Task: estimate the r2SCAN result for CeFe₂Al₃ (space group P6/mmm) (remark: not the ground state; doubtful).
Answer: net magnetic moment 0.73 μB/atom

Q: What does rVV10 give for VMo₃Se₅Te₃ (space group P3m1)?
A: The density is 6.690 g/cm³, the mean distance to the nearest neighbour is 2.618 Å, the lattice constant a is 3.461 Å, the lattice constant c is 26.70 Å and the mean distance from the Mo site to its 6 nearest neighbours is 2.657 Å.

Task: estimate the r2SCAN result for Ga₃Se₂S (space group Immm).
Answer: volume 19.7 Å³/atom

Q: What does BLYP give for BaSrZn₆In (space group P3̄m1) (P3̄m1 ordered phase, 0% dissimilar pairs) (remark: doubtful: it includes the strain energy of another functional's geometry)?
A: The formation energy is -0.24 eV/atom.

Q: What does M11 give for Na₂SrO₂ (space group P3̄m1)?
A: The theoretical band gap is 9.37 eV.

Q: What does HSE06+D3(BJ) give for Bi₂AsSe₂ (space group C2/m)?
A: The theoretical smallest direct gap is 0.526 eV.

Q: What does r²SCAN+rVV10 give for As₂SeTe₂ (space group R3̄m) (in the unit cell of Sc₂SeTe₂)?
A: The elastic constant C33 is 25.46 GPa, the elastic constant C44 is 11.84 GPa and the Poisson's ratio (Hill average) is 0.212.

Task: estimate the WC result for CrBiO₃ (space group Pm3̄m) (in the unit cell of TiBiO₃).
Answer: density of states within about 0.2 eV of the Fermi level 0.217 states/eV per atom, spin polarisation near the Fermi level 72.07 % and largest spin moment on one atom 2.228 μB
In the lab, unstrained CrBiO3 (monoclinic distorted perovskite, C2/c) shows an ordered moment of 2.55 μB (powder, for Cr, neutron diffraction).

Q: What does r2SCAN give for Hf3Ga5 (space group Pmmm)?
A: The density of states within about 0.2 eV of the Fermi level is 0.428 states/eV per atom.

Task: estimate the SOGGA result for a sheet of WSnSeS3 (remark: doubtful).
Answer: work function 5.26 eV

Task: estimate the TM result for titanium diboride (space group P6/mmm) (in the unit cell of CrB₂).
Answer: density of states within about 0.2 eV of the Fermi level 0.105 states/eV per atom

Task: estimate the PBEsol result for Cs₂InF₅ (space group P4/mmm) (-0.75% equibiaxial strain in (001)).
Answer: theoretical band gap 5.09 eV

Task: estimate the HSE06 result for WNiCoCu (space group F4̄3m).
Answer: spin polarisation near the Fermi level 67.38 %

Q: What does r2SCAN give for CaZn7O8 (space group P3m1)?
A: The lattice constant a is 6.620 Å, the lattice constant c is 5.261 Å, the density is 5.204 g/cm³ and the mean distance to the nearest neighbour is 1.984 Å.

Q: What does PET-OMat-S (machine-learned potential) give for Na₂ScSbTe₄ (space group P2/m)?
A: The volume is 31.0 Å³/atom.

Task: estimate the WC result for ZrAgSn (space group I4/mmm).
Answer: density of states within about 0.2 eV of the Fermi level 0.329 states/eV per atom